Computed values

1. CrSnO2 (P63/mmc), Cu substituting for Cr, 1 in 8: DFT-r2SCAN largest atomic spin magnetic moment 2.628 μ_B
2. FrK2CrO4 (I-42m, tetragonal): r2SCAN-L largest atomic spin magnetic moment 0.848 μ_B
3. Sr3Fe3Si2NbO14 (P321): DFT-PBEsol (remark: not the ground state) largest atomic spin magnetic moment 3.708 μ_B; vs measured: ordered moment = 3.87 μB (for Fe, 1.8 K, neutron powder diffraction)
4. spinel MgV2O4 (Fd-3m): DFT-HSE06 (remark: not the ground state) largest atomic spin magnetic moment 1.863 μ_B; vs measured: ordered moment = 0.47 μB (for V, the component along c, at a low temperature, by neutron diffraction, on a single crystal)
5. dimagnesium silicate (Cmc21, orthorhombic), Ru incorporated on the Si sublattice, 1 of 6 replaced: DFT-HSE06 (remark: doubtful: two programs disagree under PBEsol) largest atomic spin magnetic moment 1.258 μ_B
6. hexagonal delafossite ScCuO2, Ir incorporated on the Cu sublattice, 1 of 8 replaced: DFT-HSE06 (remark: doubtful: differences from other cells or methods may come from unequal k-meshes, smearings or other settings) largest atomic spin magnetic moment 1.201 μ_B
7. LiMnF4 (P21/c, monoclinic): DFT-PBEsol largest atomic spin magnetic moment 3.324 μ_B
8. BeH2O2 (P212121), P substituting for O (site 2 of 2), 1 in 16: PBEsol+D3(BJ) (remark: doubtful: the result may have an error that comes from the set-up or the analysis) largest atomic spin magnetic moment 0.301 μ_B
9. KReBr6 (R-3, rhombohedral): DFT-HSE06 largest atomic spin magnetic moment 1.801 μ_B
10. UAu2 (P6/mmm, hexagonal), (10-10) face, film thickness 4.1 Å: PBEsol+SOC (remark: not the ground state; doubtful: differences from other cells or methods may come from unequal k-meshes, smearings or other settings) largest atomic spin magnetic moment 2.881 μ_B, highest atom-resolved orbital moment mL in absolute value 1.839 μ_B
11. LiHFeAsO5 (P-1, triclinic): r2SCAN+rVV10 (remark: not the ground state) largest atomic spin magnetic moment 4.137 μ_B
12. GdCuO2, (11-20) slab, thickness t ≈ 7 Å (ordered-cell indices), Ga substitution at the outermost Gd sites: DFT-HSE06 largest atomic spin magnetic moment 6.935 μ_B
13. M'-gadolinium orthotantalate: PBEsol+SOC largest atomic spin magnetic moment 6.742 μ_B, highest atom-resolved orbital moment mL in absolute value 0.015 μ_B
14. SrRuFeO6 (P312, trigonal), (11-20) face, film thickness 10.1 Å: r2SCAN+rVV10 largest atomic spin magnetic moment 2.850 μ_B
15. LuH2O2Cl (Pnma, orthorhombic), P incorporated on the O sublattice (site 1 of 2), 1 of 16 replaced: r2SCAN+D3(BJ)-ATM (remark: doubtful: the result may have an error that comes from the set-up or the analysis) largest atomic spin magnetic moment 0.102 μ_B
16. BaAg2VSeS3 (P1, triclinic): DFT-HSE06 largest atomic spin magnetic moment 1.086 μ_B
17. Ba8Mg4AsO11 (C2, monoclinic): DFT (LDA) (remark: doubtful: the moment doesn't fit the electron count, so bands are partly filled on this k-mesh) largest atomic spin magnetic moment 0.153 μ_B
18. Mn4CuS8 (F-43m), (001) surface, 13.8 Å film: HSEsol (remark: not the ground state) largest atomic spin magnetic moment 3.781 μ_B
19. Ba8AgAs5 (I-4, tetragonal), Ge incorporated on the As sublattice (site 1 of 2), 10% Ge-doped: DFT-PBEsol (remark: doubtful: differences from other cells or methods may come from unequal k-meshes, smearings or other settings) largest atomic spin magnetic moment 0.436 μ_B
20. Ti2VO6 (Pnnm), (100) surface, 4.7 Å film: DFT-HSE06 largest atomic spin magnetic moment 0.793 μ_B
21. rhombohedral BFO (R3c, rhombohedral): HLE16 largest atomic spin magnetic moment 3.894 μ_B; vs measured: ordered moment = 3.7 μB (perovskite, for Fe, neutron diffraction)
22. MnCu2Zn6 (C2/m, monoclinic), (010) face, film thickness 7.6 Å: DFT-PBEsol (remark: not the ground state) largest atomic spin magnetic moment 3.581 μ_B
23. Na3FeSiCO7 (P21/m, monoclinic): BEEF-vdW (remark: not the ground state) largest atomic spin magnetic moment 4.012 μ_B
24. InGaZnO4 (R3m), Re substituting for Ga, 1 in 4: DFT-PBEsol (remark: doubtful: differences from other cells or methods may come from unequal k-meshes, smearings or other settings) largest atomic spin magnetic moment 1.834 μ_B